First-principles data

Calculations on MgCd₅S₄Se₂ (space group Cm, #8) with HLE17 yield a calculated smallest valence-to-conduction band gap at the same k-point of 2.171 eV. With BLYP, we obtain for aluminium orthovanadate (AlVO₄) (space group F-43m, #216) a calculated smallest valence-to-conduction band gap at the same k-point of 3.259 eV. With HSE06+D3, we obtain for Zn₂SeCl₂ (space group P-3m1, #164) a calculated smallest valence-to-conduction band gap at the same k-point of 2.548 eV. With HSE06, we obtain for Cd₃HgSe₄ (space group R3m, #160) a calculated smallest valence-to-conduction band gap at the same k-point of 0.883 eV. With DD-RSH-CAM+SOC, we obtain for Zn₂HfO₄ (space group C2/m, #12) (+1% (010) biaxial strain, out-of-plane dimension fixed) a calculated smallest valence-to-conduction band gap at the same k-point of 6.055 eV. With TASK, we obtain for Ba₂ScNbO₆ (space group C2/m, #12) (in the Sr₂ScNbO₆ lattice) a calculated smallest valence-to-conduction band gap at the same k-point of 3.837 eV. Calculations on Sr₂LaNbO₆ (space group C2/m, #12) (in the Ba₂LaNbO₆ lattice) with HISS yield a calculated smallest valence-to-conduction band gap at the same k-point of 5.408 eV. Calculations on SbS₂ (space group C2, #5) with DSH yield a calculated smallest valence-to-conduction band gap at the same k-point of 1.782 eV. Calculations on Ga₃P₂As (space group P3m1, #156) (biaxially strained by -2.25% in the (0001) plane) with GW (G0W0@PBE) yield a calculated smallest valence-to-conduction band gap at the same k-point of 1.942 eV. With mBJ, we obtain for Sc₂InYN₄ (space group P4mm, #99) a calculated smallest valence-to-conduction band gap at the same k-point of 1.370 eV. Calculations on SnGeO₄ (space group I-4m2, #119) (biaxially strained by -1% in the (001) plane) with HSE06 yield a calculated smallest valence-to-conduction band gap at the same k-point of 3.821 eV. Calculations on zirconium(IV) selenide (ZrSe₂) (space group P2₁/m, #11) (in the ZrS₂ lattice) with HSE06 yield a calculated smallest valence-to-conduction band gap at the same k-point of 1.151 eV. Experiment gives unstrained ZrSe2 (P-3m1) a smallest direct gap of 1.61 eV. Calculations on Pt₂SSe (space group P-4m2, #115) (-3% [110] uniaxial strain) with mBJ yield a calculated smallest valence-to-conduction band gap at the same k-point of 0.583 eV. With M08-SO, we obtain for KBrCl2 (space group P63/mmc) a calculated smallest valence-to-conduction band gap at the same k-point of 6.399 eV. Calculations on silver aluminium oxide (AgAlO₂) (space group Pna2₁, #33) (+4.5% [001] uniaxial strain) with mBEEF yield a calculated smallest valence-to-conduction band gap at the same k-point of 1.555 eV. With r²SCAN+rVV10, we obtain for orthorhombic GeS (space group Pnma) (+1.6% uniaxial strain along [001], other dimensions held) a calculated smallest valence-to-conduction band gap at the same k-point of 1.386 eV. As measured, unstrained GeS (Pnma) has a smallest direct gap of 1.6 eV (single crystal, room-temperature absorption).